Simulation summary

PBE0@PBE gives the (110) facet of monoclinic ordered Ge0.4Si0.6 (C2/m, no. 12) (film thickness: 7.7 Å, termination: H) a computed minimum direct energy gap of 2.945 eV.

PBEsol gives InGaAl4P6 (P3m1) a C33 of 161.0 GPa, a C44 of 38.34 GPa and a frequency of the highest optical mode at Γ in the computed cell of 470.9 cm-1.

LDA predicts that chalcopyrite copper gallium selenide (I-42d, no. 122) has a lattice parameter a of 5.519 Å, a lattice parameter c of 10.98 Å, a volumetric mass density of 5.784 g/cm³, a ⟨d_NN⟩ of 2.372 Å and a smallest interatomic separation of 2.358 Å. As measured, it has a = 5.6 Å (chalcopyrite, X-ray diffraction) and a density of 5.56 g/cm³ (chalcopyrite).

PBE gives the (111) surface of antifluorite Li2Te (Fm-3m) (11.3 Å film) an E_surf of 0.22 J/m².

LDA predicts that the (110) facet of tetragonal YScInN3 (I4mm, no. 107) (d_slab = 4.7 Å) (remark: doubtful: it includes the strain energy of another functional's geometry) has an E_surf of 1.17 J/m².

SevenNet-l3i5 (machine-learned potential) predicts that tetragonal Fe2CoNi (I4/mmm, no. 139) has an isotropic shear modulus μ (Hill approximation) of 73.12 GPa, a Young's modulus E in the Hill approximation of 194.3 GPa, a C11 of 327.0 GPa, a C12 of 188.2 GPa, a C13 of 182.8 GPa and a C33 of 167.7 GPa.

PET-MAD-S 1.6 (machine-learned potential) gives the (010) surface of monoclinic CuF2 (P21/c) (11.6 Å film) an E_surf of 0.82 J/m².

r2SCAN predicts that the (001) facet of rock-salt hafnium mononitride (d_slab = 11.4 Å) (remark: doubtful: it includes the strain energy of another functional's geometry) has an E_surf of 1.64 J/m².

PBEsol gives substitutional Ge on the Si site (4-fold site) in monoclinic Si3Se2O4 (C2, no. 5) (on 1 of 9 sublattice sites) a computed widest band gap in the vicinity of the Fermi level of 1.521 eV and a computed occupied-unoccupied gap of 1.521 eV.

LDA gives a neutral As-on-Al antisite (site 2 of 2) in GaAl2As3 (P3m1) (24-atom cell, from the pure elements) a formation enthalpy of 2.26 eV.

optB88-vdW predicts that a sheet of Ge2NBr (Pmn21) (2 layers) has an electron affinity χ of 4.50 eV.

PBE predicts that the (010) facet of monoclinic Ti2SiTe6 (C2/m, no. 12) (d_slab = 5.4 Å) has a ⟨d_NN⟩ of 2.645 Å, a geometric slab thickness excluding atomic radii of 4.848 Å and a smallest interatomic separation of 2.525 Å.

PET-OMat-S+D3(BJ) (machine-learned potential) predicts that P substituting for S in 2H-MoS2 (P63/mmc) (under +1.5% of biaxial strain in the (0001) plane, 1 in 16) has a ΔE_sub of 1.52 eV.

PBE gives substitutional Cl on the S site in shandite-type Ni3Tl2S2 (12.5% Cl substitution) (remark: doubtful: the average over energy may be far from the value at the Fermi level itself, and can even change the other way) a density of states N(E) averaged over approximately E_F ± 0.4 eV of 0.596 states/eV per atom.

r2SCAN gives the (010) surface of RuRhCoAl3 (Amm2) (6.2 Å film) an electron work function of 4.77 eV.

r2SCAN predicts that C15 ZrMo2 (Fd-3m, no. 227) has a density of states N(E) averaged over approximately E_F ± 0.4 eV of 0.574 states/eV per atom.

r2SCAN gives the (010) facet of orthorhombic bismuth selenide iodide (Pnma, no. 62) (d_slab = 8.4 Å) an electron affinity χ of 3.79 eV. Experimentally, BiSeI (Pnma) has an electron affinity of 4.1 eV (film, UPS ionisation energy minus the measured optical gap).

rev-vdW-DF2 gives the (11-20) facet of trigonal FeCoNi (P3m1, no. 156) (d_slab = 6.2 Å) a density of states N(E) averaged over approximately E_F ± 0.2 eV of 1.227 states/eV per atom, a spin polarization P close to the Fermi level of -72.02 % and a max. atomic spin moment m_s of 2.869 μ_B.

MACE-MPA-0 (machine-learned potential) gives trigonal ordered Zr0.5Ti0.5O (P321, no. 150) an E_f of -2.46 eV per atom.

HSE06@PBE predicts that a 2D sheet of platinum(IV) sulfide has an electron affinity χ of 4.32 eV.

rev-vdW-DF2 predicts that substitutional S on the Br site (site 2 of 2) in monoclinic caesium tetrafluorobromate (C2/m, no. 12) (on 1 of 4 sublattice sites) (remark: doubtful: it includes the strain energy of another functional's geometry) has a ΔE_sub of -0.70 eV.

PBE predicts that the (100) facet of monoclinic ordered W0.2Mo0.8 (C2/m, no. 12) (d_slab = 19.4 Å) has a ⟨d_NN⟩ of 2.668 Å, a geometric slab thickness excluding atomic radii of 17.72 Å and a smallest interatomic separation of 2.548 Å.

PBE predicts that a neutral vacancy on the Rb sublattice in rhombohedral RbO3Cl (R3m, no. 160) (35-atom simulation cell, with respect to the elemental phases) has a formation enthalpy of 5.00 eV.

PET-OMat-S (machine-learned potential) gives the (110) surface of L10 NiFe (P4/mmm) (7.0 Å film) an E_surf of 2.49 J/m².

PBE predicts that the neutral Ge self-interstitial in monoclinic ordered Si2.5Ge0.5N4 (Pm, no. 6) (28-atom simulation cell, with respect to the elemental phases) has a formation enthalpy of 5.70 eV.

PBEsol gives tetragonal Cd4Te2SeS (P-42m, no. 111) a harmonic average of the effective mass of holes over crystal directions of 0.139 mₑ, an isotropic shear modulus μ (Hill approximation) of 15.06 GPa, a Young's modulus E in the Hill approximation of 40.96 GPa, a frequency of the highest optical mode at Γ in the computed cell of 244.6 cm-1, a mixing enthalpy with respect to P-43m Cd4Se3S and P-43m Cd4Te3S of 7.626 meV per atom and a Hill-averaged Poisson ratio of 0.360.

PBEsol predicts that tetragonal Fe3Co2Al (P4/mmm, no. 123) has an atomic volume of 11.2 Å³ per atom.

PET-OMat-S (machine-learned potential) predicts that the (010) facet of orthorhombic TiNbGe4 (Amm2, no. 38) (d_slab = 9.3 Å) has an E_surf of 1.32 J/m².

PBE predicts that the (100) facet of tetragonal Zn3STe2 (I-4m2, no. 119) (d_slab = 4.2 Å) has an electron affinity χ of 3.46 eV.

LDA predicts that a (0001)-oriented film of LiHg3 (t ≈ 7 Å, outermost Hg atoms replaced with Zn) (remark: doubtful) has a density of states N(E) averaged over approximately E_F ± 0.2 eV of 0.468 states/eV per atom.

r²SCAN+rVV10 predicts that the (100) surface of LaNi2B2C (I4/mmm) (7.6 Å film) has a density of states N(E) averaged over approximately E_F ± 0.2 eV of 0.356 states/eV per atom.

r2SCAN predicts that Nb substituting for Zr in ZrWAlC (P-6m2) (1 in 8) has a lattice parameter a of 3.140 Å, a lattice parameter c of 13.89 Å, an average distance from the dopant site to its 3 nearest neighbors of 2.196 Å and a relative change in mean atomic volume of -1.021 %.